Simulation summary

PbTcCl6 (space group C2/m) | r²SCAN+rVV10 | maximum integrated spin magnetization within an atomic sphere: 2.00 μ_B
Ag2FeInO4 (space group P-3m1) | r²SCAN+U | maximum integrated spin magnetization within an atomic sphere: 4.03 μ_B
AgCu3Pd4O12 (space group Im-3) | r²SCAN+U | maximum integrated spin magnetization within an atomic sphere: 0.43 μ_B
ZnV2O4 (space group I41/a) | r²SCAN+U | maximum integrated spin magnetization within an atomic sphere: 1.50 μ_B | total energy of the lowest non-AM ordering minus that of the lowest AM ordering: -2.7 meV per magnetic atom; vs experiment: ZnV2O4 (Fd-3m): ordered moment 0.65 μB (for V, in the slightly tetragonal phase below 51 K, at 1.8 K, by neutron diffraction, on a powder)
Mn3FeP2 (space group Pmc21) | r²SCAN | maximum integrated spin magnetization within an atomic sphere: 3.34 μ_B | total energy of the lowest non-AM ordering minus that of the lowest AM ordering: -32 meV per magnetic atom
TlMnNpSe3 (space group P21/m) | r²SCAN+rVV10 | maximum integrated spin magnetization within an atomic sphere: 4.08 μ_B
FeZn2Ga (space group I4/mmm) | r²SCAN | maximum integrated spin magnetization within an atomic sphere: 2.25 μ_B
Sr2MnHfS5 (space group Cmc21) | r²SCAN | maximum integrated spin magnetization within an atomic sphere: 4.03 μ_B | total energy of the lowest non-AM ordering minus that of the lowest AM ordering: -59 meV per magnetic atom
VCr2PtN (space group P4/mmm) | r²SCAN | maximum integrated spin magnetization within an atomic sphere: 2.17 μ_B | mean spin splitting ⟨ΔEs⟩ of the filled bands (topmost 1 eV): 0.181 eV | average spin splitting within 1 eV above the conduction band minimum: 0.20 eV | max. current spin polarization P_max: 17 % | total energy of the lowest non-AM ordering minus that of the lowest AM ordering: 68 meV per magnetic atom
Nb2VTe4 (space group C2/m) | r²SCAN | maximum integrated spin magnetization within an atomic sphere: 2.31 μ_B
Y3Fe2Sn4 (space group P-1) | r²SCAN | maximum integrated spin magnetization within an atomic sphere: 2.72 μ_B
K2CrP2S7 (space group C2/m) | r²SCAN+rVV10 | maximum integrated spin magnetization within an atomic sphere: 2.73 μ_B